Calculated properties

When the (100) surface of GeSiO4 (P-421m) (8.6 Å film) is calculated with PBE (remark: doubtful: it includes the strain energy of another functional's geometry), the surface energy is 0.95 J m⁻².
We ran PBE on rhombohedral HfZrN$_{2}$Cl$_{2}$ (R3m, #160) and found that its calculated energy gap is 1.91 eV.
When a two-dimensional (2D) nanosheet of trigonal hafnium ditelluride (HfTe$_{2}$) (P$\bar{3}$m1, #164) (2L) is calculated with rev-vdW-DF2, the cleaving energy is 0.38 J m⁻².
We ran HSE06 on monoclinic ordered In$_{0.5}$Ga$_{0.5}$Te (Pm, #6) and found that its calculated energy gap is 0.67 eV.
When the (110) facet of zinc-blende gallium phosphide (F$\bar{4}$3m, #216) (d$_{slab}$ = 9.6 Å) is calculated with PBEsol, the electron affinity χ is 4.46 eV. In the lab, it shows an electron affinity of 3.45 eV (single crystal, (110) face, cleaved surface, approximate preliminary value, photoemission).
We ran GLLB-SC on trigonal ordered In$_{0.5}$Al$_{0.5}$N (P3m1, #156) and found that its calculated energy gap is 2.03 eV. As measured, In0.5Al0.5N (alloy, wurtzite, P63mc) has an optical gap of 2.56 eV (film, sputtered on sapphire, degenerate n-type 10^20-10^21 cm-3, Burstein-Moss shifted).
We ran PBEsol on the (11$\bar{2}$0) facet of trigonal Cd$_{2}$PI (P3m1, #156) (d$_{slab}$ = 4.3 Å) and found that its electron affinity χ is 3.43 eV.
We ran HSE06@PBE on the (0001) facet of hexagonal potassium antimonide (d$_{slab}$ = 21.4 Å) and found that its calculated energy gap is 0.98 eV. In the lab, K3Sb (hexagonal, P63/mmc) shows a band gap of 1.1 eV (n-type photocathode).
When arsenic on the germanium site ($\mathrm{As_{Ge}}$) (site 1 of 5) in monoclinic ordered MoGe$_{1.25}$Si$_{0.75}$ (Pm, #6) (x_As = 10%) is calculated with PBEsol, the lattice parameter along the a axis is 6.255 angstrom, the b-axis length is 3.379 angstrom, the c-axis lattice parameter is 8.490 angstrom, the avg. dopant–NN distance (10 neighbors) is 2.759 angstrom and the relative variation of the volume per atom is 0.132 %.
When wurtzite magnesium oxide is calculated with HSE06@PBE, the calculated E$_{g}$ (direct) is 5.147 eV. As measured, MgO (rocksalt, Fm-3m) has a band gap of 7.77 eV (300 K).
We ran r2SCAN on a neutral chlorine vacancy defect ($\mathrm{Vac_{Cl}}$) in beta-thorium tetrachloride (30-atom simulation cell) and found that its mean outward NN displacement Δr around the defect is -0.291 angstrom and its maximum host-atom displacement is 1.554 angstrom.
We ran LDA on a neutral H interstitial in delta-MoN (P63mc) (32-atom cell) and found that its electronic DOS in a window of about ±0.4 eV centered on the Fermi energy is 0.394 states/eV per atom.
When a neutral sulfur vacancy defect ($\mathrm{Vac_{S}}$) (next to 3 Mo) in hexagonal NbMoS$_{4}$ (P$\bar{6}$m2, #187) (24-atom simulation cell) is calculated with PBE+D3(BJ), the electronic DOS in a window of about ±0.4 eV centered on the Fermi energy is 0.469 states/eV per atom.
We ran vdW-DF-cx on monoclinic Pd$_{3}$Ni (C2/c, #15) and found that its magnetization M is 0.40 Bohr magnetons per atom.
When a two-dimensional (2D) nanosheet of tetragonal CuSnO$_{2}$ (P4mm, #99) (3L) is calculated with PBEsol+D3(BJ) (remark: doubtful), the electronic DOS in a window of about ±0.2 eV centered on the Fermi energy is 0.375 states/eV per atom.
We ran r2SCAN on indium on the gallium site ($\mathrm{In_{Ga}}$) in tetragonal ZnAlGaSe$_{4}$ (I$\bar{4}$, #82) (1 in every 5 substituted) and found that its substitutional energy is 0.10 eV.
When the (010) facet of orthorhombic platinum silicide (Pnma, #62) (d$_{slab}$ = 7.2 Å) is calculated with PBE, the electronic DOS in a window of about ±0.2 eV centered on the Fermi energy is 0.398 states/eV per atom.
We ran PBE+D3(BJ) on a two-dimensional (2D) nanosheet of monoclinic MoReSe$_{4}$ (Cm, #8) (1-layer slab) and found that its electronic DOS in a window of about ±0.2 eV centered on the Fermi energy is 0.428 states/eV per atom.
We ran r²SCAN+D3(BJ) on the (100) facet of orthorhombic CuBiSCl$_{2}$ (Cmcm, #63) (d$_{slab}$ = 4.0 Å) (remark: doubtful: it includes the strain energy of another functional's geometry) and found that its surface energy is 0.32 J m⁻².
When wurtzite ZnTe (P63mc) is calculated with HSE06@PBE, the calculated largest gap near E$_{F}$ is 2.331 eV and the calculated energy gap between occupied and unoccupied states is 2.331 eV. As measured, ZnTe (P63mc) has a band gap of 2.3 eV (nanostructure, micro-photoluminescence of single nanowires at room temperature).
We ran PBE on tetragonal CsLiBrCl (P4/nmm, #129) (remark: doubtful) and found that its harmonic average of the effective mass of holes over crystal directions is 0.883 m₀.
When orthorhombic ordered WS$_{0.5}$Se$_{1.5}$ (Pmc2$_{1}$, #26) is calculated with r²SCAN+D3(BJ), the average volume per atom is 19.9 Å3/atom.
When a neutral C vacancy (site 1 of 2) in SnC (P63mc) (32-atom cell, Sn-rich) is calculated with r²SCAN+rVV10 (remark: doubtful: it includes the strain energy of another functional's geometry), the formation energy E$_{f}$ is 2.23 eV.
We ran PBE0@PBE on the (11$\bar{2}$0) facet of trigonal CdZrCSe (P3m1, #156) (d$_{slab}$ = 4.0 Å) and found that its electron affinity χ is 2.09 eV.
We ran PBE on the (101) facet of tetragonal Zn$_{2}$GeS$_{4}$ (I$\bar{4}$2m, #121) (d$_{slab}$ = 9.3 Å) and found that its ionisation energy is 5.97 eV.
When triclinic BiSb$_{3}$Se$_{3}$Te$_{3}$ (P1, #1) is calculated with PBE, the lattice parameter along the a axis is 4.228 angstrom, the b-axis length is 7.293 angstrom and the c-axis lattice parameter is 10.85 angstrom.
We ran RPBE on P substituting for S (site 1 of 2) in 4H-ZnS (P63mc) (1 in 16) (remark: doubtful: the moment doesn't fit the electron count, so bands are partly filled on this k-mesh) and found that its total spin moment m$_{s}$ of the cell is 0.555 μ_B and its maximum site-projected spin moment is 0.232 μ_B.
When gold at a substitutional site ($\mathrm{Au_{Mg}}$) in cubic magnesium (Mg) (Fm$\bar{3}$m, #225) (1 in every 27 substituted) is calculated with rSCAN, the substitutional energy is -1.09 eV.
When a neutral oxygen vacancy defect ($\mathrm{Vac_{O}}$) (site 3 of 5) in monoclinic silica (SiO$_{2}$) (C2, #5) (24-atom cell, Si-rich growth conditions) is calculated with r²SCAN+D3(BJ) (remark: doubtful: it includes the strain energy of another functional's geometry), the formation energy E$_{f}$ is 1.63 eV.
We ran PET-OMat-S (machine-learned potential) on the (11$\bar{2}$0) facet of rhombohedral copper chromium disulfide (CuCrS$_{2}$) (R3m, #160) (d$_{slab}$ = 6.9 Å) and found that its surface energy is 0.58 J m⁻².
We ran HSE06 on the (10$\bar{1}$0) facet of trigonal Mg$_{2}$ZnO$_{3}$ (P$\bar{3}$m1, #164) (d$_{slab}$ = 7.8 Å) and found that its calculated energy gap is 1.17 eV.
When orthorhombic LaCo$_{3}$Ni$_{2}$ (Cmmm, #65) is calculated with MACE-MPA-0 (machine-learned potential), the E$_{f}$ is -0.10 eV atom⁻¹.